Calculated properties

Calculations on defect stannite HgIn2Te4 with r2SCANh yield an incompressibility of 28 GPa. In experiments on HgIn2Te4 (I-42m), the bulk modulus is 29.9 GPa (defect stannite, single crystal, 77 K or room temperature, ultrasonic pulse superposition). Calculations on L12 NbRh3 with PBE0 yield a G_iso of 176 GPa, an isotropic Young's modulus of 439 GPa, a Poisson's ratio of a randomly oriented polycrystal of 0.247, an elastic constant C11 of 479 GPa, an elastic constant C12 of 195 GPa and an elastic constant C13 of 195 GPa. With DFT (LDA), we obtain for BaSm2Ti4O12 (Pm) a lattice parameter a of 12.037 Å, a unit cell dimension b of 7.520 Å, a cell length c of 22.037 Å and a lattice parameter β of 90.33 deg. With BLYP, we obtain for CdCsSe3Sm (Cmcm, no. 63) (remark: 4f levels left out) a computed VBM–CBM gap of 1.89 eV. Experiment gives it a band gap of 2.45 eV (single crystal, (001) face). Calculations on orthorhombic Ag2O4S with DFT-PBE yield a lattice parameter a of 5.687 Å, a unit cell dimension b of 11.837 Å and a cell length c of 12.264 Å. When it is measured, a = 5.796, b = 10.224, c = 12.667 Å (diffraction, on the paper's own axes). With r2SCAN0, we obtain for chalcopyrite AgAlTe2 (on the r2SCAN+rVV10 structure) a computed VBM–CBM gap of 3.06 eV. In the lab, AgAlTe2 (I-42d) shows a band gap of 2.2 eV (chalcopyrite). Calculations on V (Im-3m) (on the r2SCAN structure) with RPA yield an incompressibility of 169 GPa. Experiment gives V (Im-3m) a bulk modulus of 161.9 GPa (298 K). Calculations on dimorphite (As4S3) (Pnma) with rVV10 yield a lattice parameter a of 8.967 Å, a unit cell dimension b of 8.047 Å and a cell length c of 10.201 Å. As measured, it has a = 9.12, b = 7.99, c = 10.1 Å (diffraction, on the paper's own axes). Calculations on MnSn2 (I4/mcm, no. 140) with hybrid DFT (HSE06) yield a net magnetization of 1.25 μ_B/atom. With BLYP, we obtain for Al2Yb (Fd-3m, no. 227) a cell volume per atom of 21.3 Å^3/atom. With BLYP, we obtain for AsCV2 MAX phase a net magnetization of 0.00 μ_B/atom. With MS2, we obtain for TbPO4 (I41/amd) a G_iso of 60.5 GPa, an isotropic Young's modulus of 160 GPa, a Poisson's ratio of a randomly oriented polycrystal of 0.322, an elastic constant C11 of 265 GPa, an elastic constant C12 of 33.8 GPa and an elastic constant C13 of 108 GPa. Calculations on AlC3Ta4 MAX phase with DFT (r2SCAN) yield an elastic constant C33 of 396 GPa and an elastic constant C66 of 154 GPa. With r2SCAN0, we obtain for Cs2Ge3S8Zn (P2_1/c, no. 14) (remark: it relaxed far from the starting structure) a cell volume per atom of 28.7 Å^3/atom. As measured, it has a volume of 27.55 Å³/atom (293 K, diffraction). With optB86b-vdW, we obtain for alpha-B3BiO6 an elastic constant C33 of 125 GPa, an elastic constant C44 of 17.9 GPa and an elastic constant C66 of 70.9 GPa. Calculations on YCrO4 (I41/amd) with DFT-PBEsol yield a net magnetization of 0.17 μ_B/atom.